Calculated properties

Experimentally, SnO2 (P42/mnm) has a volume of 11.91 Å³/atom (diffraction).
Q: What does CHGNet 0.3.0 (machine-learned potential) give for cassiterite (SnO2)?
A: The atomic volume is 12.6 Å3/atom.

Task: estimate the SevenNet-l3i5 (machine-learned potential) result for a neutral Si antisite on the W site in NbWSi4 in C2/m (pure-element reservoirs, 36-atom supercell).
Answer: energy of formation 3.01 eV

Q: What does PBE give for a neutral Si vacancy (next to 3 Ge and 1 Si) in GeSi3 in R3m (28-atom cell) (remark: doubtful)?
A: The total spin moment ms of the cell is 0.222 μB and the maximum spin magnetic moment on a single atom is 0.045 μB.

Q: What does PBE give for AlInCu2O4 (11-20) in R-3m (d_slab = 6.1 Å) (remark: doubtful: it includes the strain energy of another functional's geometry)?
A: The surface energy per unit area is 0.65 J/m².